Simulation summary

| crystal | symmetry | system | functional | remark | result | experiment |
|---|---|---|---|---|---|---|
| HfSSe | P3m1 | -3% biaxial strain in the (0001) plane | LDA | - | frequency of the lowest Γ-point optical mode (negative values denote imaginary frequencies) 117.9 1/cm | - |
| Mo1 Ta1 | Cmmm | (100) plane strained biaxially by +0.75% | PW91 | - | theoretical VBM–CBM gap 0.00 eV | - |
| Co3 Ga16 Gd4 | P4/mmm | - | PBE+U | - | formation energy -0.49 eV/atom | - |
| S4 Sn1 V1 | P3m1 | - | WC | - | largest local magnetic moment (spin contribution) 1.231 Bohr magnetons | - |
| Mo1 Se4 Sn1 | - | freestanding sheet, uniaxially strained in-plane by +1.6%, normal to a shortest lattice vector | PBE | doubtful | strain energy per atom 1.309 meV per atom | - |
| Ag1 Cd1 Ir1 Sn1 | P2$_{1}$ | +1.6% equibiaxial strain in (100), other strain components zero | PET-OMAD-S (machine-learned potential) | - | strain energy per atom 7.131 meV per atom; avg. in-plane stress (+ = tension) 3.718 GPa | - |
| ZnGeAs$_{2}$ (zinc germanium arsenide) | R3m | - | r2SCAN | - | volume per atom 22.8 A^3/atom | ZnGeAs2 (I-42d): volume = 22.40 Å³/atom (diffraction) |
| Cd6 S1 Se2 Te3 | Cm | - | HSE06@PBE | - | theoretical smallest direct gap 0.957 eV | - |
| MgCo$_{2}$O$_{4}$ (magnesium cobaltite) | Fd$\bar{3}$m | - | PBE | - | density ρ 5.023 g/cm^3; nearest-neighbor distance averaged over all atoms 1.938 Å; unit-cell parameter a 8.170 Å; ⟨d$_{NN}$⟩ (Co site, 6-fold coordination) 1.932 Å | a = 8.13 Å (H1_1 (spinel type), diffraction) |
| Ba1 P2 Pd2 | I4/mmm | initialized in the C2/m phase | PW91 | doubtful: it includes the strain energy of another functional's geometry | E − E(P4/mmm) 28.36 meV per atom | - |
| Na1 Sb1 | P4/mmm | - | PBEsol | - | density ρ 4.767 g/cm^3; nearest-neighbor distance averaged over all atoms 3.249 Å; unit-cell parameter a 3.249 Å; lattice constant c 4.776 Å; ⟨d$_{NN}$⟩ (Sb site, 12-fold coordination) 3.292 Å | Na1 Sb1 (monoclinic, P21/c): density = 4.03 g/cm³ (calculated from crystal structure) |
| ordered Al$_{0.5}$Ga$_{0.5}$As | P$\bar{4}$m2 | lattice parameters set to AlGaP$_{2}$ values | LDA | - | theoretical VBM–CBM gap 1.24 eV | - |
| Tl3SbS3 | R3m | +2.25% uniaxial strain along [11-20] | PBEsol | doubtful | average electronic part of the relative permittivity 11.39; n$_{∞}$ (orientational average) 3.374 | - |
| ordered KCl$_{0.5}$Br$_{0.5}$ | R$\bar{3}$m | +3% strain along the [11$\bar{2}$0] axis, no transverse cell relaxation | SevenNet-l3i5+D3(BJ) (machine-learned potential) | - | strain energy per atom 2.441 meV per atom; uniaxial stress (tension positive) 0.762 GPa | - |
| TaAlN2 | P-3m1 | - | PBE | - | density ρ 10.02 g/cm^3; nearest-neighbor distance averaged over all atoms 2.097 Å; unit-cell parameter a 2.898 Å; lattice constant c 5.376 Å; ⟨d$_{NN}$⟩ (Al site, 6-fold coordination) 2.043 Å | - |
| alpha-Sr$_{3}$P$_{2}$O$_{8}$ | R$\bar{3}$m | (0001) plane strained biaxially by +1.6% | PBE0@PBE | - | theoretical VBM–CBM gap 8.40 eV | - |
| ScGe (scandium monogermanide) | Fm$\bar{3}$m | - | PET-MAD-S 1.6 (machine-learned potential) | - | volume per atom 21.1 A^3/atom | - |
| Cd2 F6 Hg1 | C2/m | - | PBEsol | - | average electron effective mass 0.35 mₑ | - |
| ordered PbS$_{0.5}$Se$_{0.5}$ | P4/mmm | - | PBE | - | volume per atom 28.6 A^3/atom | - |
| ordered Ge$_{0.25}$Si$_{0.75}$ | C2 | (001) plane strained biaxially by -3% | PBEsol | - | volume per atom 21.1 A^3/atom | - |
| O2 Pb1 Sn1 | - | freestanding sheet, -1.5% uniaxial strain along the shortest lattice vector | revPBE | doubtful | E$_{vac}$ − E$_{VBM}$ 5.37 eV | - |
| C1 Rh3 Y1 | Pm$\bar{3}$m | - | PBE | - | volume per atom 14.5 A^3/atom | - |
| Al2 Co1 | Cmmm | - | LDA | - | unit-cell parameter a 4.114 Å; lattice parameter b 12.21 Å; lattice constant c 2.923 Å; density ρ 5.105 g/cm^3; nearest-neighbor distance averaged over all atoms 2.451 Å | - |
| NbVW2 | C2/m | - | PBEsol | - | total energy minus that of the P2/m configuration in which 50% of pairs are unlike -2.495 meV per atom | - |
| ScNbSn4 | I422 | -0.75% biaxial strain in the (110) plane | MACE-MPA-0 (machine-learned potential) | - | volume per atom 23.5 A^3/atom | - |
| O6 Pb1 Sr1 Ti2 | Amm2 | - | SevenNet-l3i5+D3(BJ) (machine-learned potential) | - | frequency of the lowest Γ-point optical mode (negative values denote imaginary frequencies) 60.38 1/cm | - |
| HfTiO4 | P21/c | +2% uniaxial strain along [100], other dimensions held | PBE | - | theoretical smallest direct gap 2.180 eV | - |
| Al1 Ga1 In1 P3 | Cm | Cm ordered phase, 71% dissimilar pairs | PET-OMAD-S+D3(BJ) (machine-learned potential) | - | volume per atom 21.3 A^3/atom | - |
| ordered W$_{0.5}$Mo$_{0.5}$S$_{2}$ | Pm | - | HSE03 | - | theoretical smallest direct gap 1.961 eV | W0.5Mo0.5S2 (alloy, P63/mmc): smallest direct gap = 1.85 eV (photoluminescence) |
| Ag1 Na3 S2 | Ibam | (001) plane strained biaxially by +1% | PBEsol | - | frequency of the lowest Γ-point optical mode (negative values denote imaginary frequencies) 21.87 1/cm; average electronic part of the relative permittivity 4.176; n$_{∞}$ (orientational average) 2.043 | - |
| Al5 C6 Ga5 N2 | P3m1 | [11$\bar{2}$0], [1$\bar{1}$00] shear strain component = +5.4% | PBEsol | doubtful: the gap is so narrow that the bands may be crossed or inverted | theoretical smallest direct gap 0.742 eV | - |
| SnGe3O8 | P2 | -2% uniaxial strain along [001] | HSE06@PBE | - | theoretical VBM–CBM gap 3.54 eV | - |